First-principles data

SrInTa2O6 (Fm-3m) / r2SCAN meta-GGA / ρ 8.36 g/cm³ / E_hull (compound itself excluded from the hull) 215 meV atom⁻¹ / atomisation energy per atom 6.47 eV atom⁻¹ / D(E_F) 0.18 per eV per atom
NaFe2Ni3 (P6/mmm) / r2SCAN meta-GGA / E_f 0.20 eV atom⁻¹
potassium tetrachloropalladate(II) (K2PdCl4) (P4/mmm) / HSE06 hybrid DFT / calculated energy gap 3.14 eV [experimental value: optical gap = 1.83 eV (single crystal, 8 K, optical absorption)]
Ag3Cr2P2S10 (Cm) / r2SCAN+rVV10 / calculated smallest direct gap 0.78 eV
InSnSe2 (R3m) / vdW-DF-cx / cell volume per atom 28.9 A^3/atom
Ta2Mo2O11 (R-3m) / r2SCAN+U / total magnetic moment per atom 0.00 μB/atom
CsFeMoF6 (C2) / r2SCAN+U / calculated energy gap 3.10 eV
alpha-MoCl5 (C2/m) / HSE06 hybrid DFT / bandgap calculated with the HSE06 hybrid functional 1.36 eV
Rb2LiGdCl6 (Fm-3m) / DFT (PBE) / E_f -2.14 eV atom⁻¹
Li4CrO2F3 (P2_1/m) / r2SCAN+rVV10 / ρ 3.41 g/cm³ / E_hull (compound itself excluded from the hull) 42 meV atom⁻¹ / atomisation energy per atom 4.72 eV atom⁻¹
Sr2YAgSe4 (Cmmm) / r2SCAN meta-GGA / E_f -1.84 eV atom⁻¹
Pd4Au3Zn3Sn2 (P-3m1), spin-paired calculation / r2SCAN meta-GGA / cell volume per atom 16.3 A^3/atom
Ni2(BO3)F (Pna2_1), transition: Néel / r2SCAN+U fit to orders / Weiss temperature θ from a fit to spin-configuration energies -19 K
CsNa(ClO4)2 (R3m) / HSE06 hybrid DFT / total magnetic moment per atom 0.00 μB/atom
Mg2MnAs2 (Ibam), transition: Néel / r2SCAN fit to orders / Weiss temperature θ from a fit to spin-configuration energies -1687 K / magnon bandwidth W from a fit to the energies of magnetic configurations 221 meV / magnon velocity v_m by energy-mapping analysis 85.5 km s⁻¹
NaHgIn4 (Pmmm) / r2SCAN meta-GGA / E_f -0.08 eV atom⁻¹
NpZn2Si2 (I4/mmm) / DFT (PBE) / E_f -0.15 eV atom⁻¹
AgCoF3 (P2_1/m) / r2SCAN+U / total magnetic moment per atom 0.00 μB/atom
K2ZnTe2 (Ibam) / r2SCAN+rVV10 / ρ 3.81 g/cm³ / E_hull (compound itself excluded from the hull) -51 meV atom⁻¹ / atomisation energy per atom 2.74 eV atom⁻¹
cesium tetrafluoroargentate(III) (CsAgF4) (I4/mcm) / HSE06 hybrid DFT / calculated smallest direct gap 4.13 eV
La3FeN5 (I4/mcm) / r2SCAN meta-GGA / largest atom-resolved magnetic moment 1.26 μ_B / magnetisation μ_0M 0.00 T / unsigned degree of spin polarisation at E_F 0.0 % / energy change from FM to the most stable non-FM ordering -41.1 meV per magnetic atom
BiBeCl5 (P2_1/c) / r2SCAN+rVV10 / cell volume per atom 24.2 A^3/atom
platinum(II) bromide (PtBr2) (P2_1/c) / HSE06 hybrid DFT / calculated energy gap 1.81 eV
UCo2Si2 (I4/mmm) / r2SCAN meta-GGA / ρ 9.26 g/cm³ / E_hull (compound itself excluded from the hull) -112 meV atom⁻¹ / atomisation energy per atom 5.47 eV atom⁻¹ / D(E_F) 0.55 per eV per atom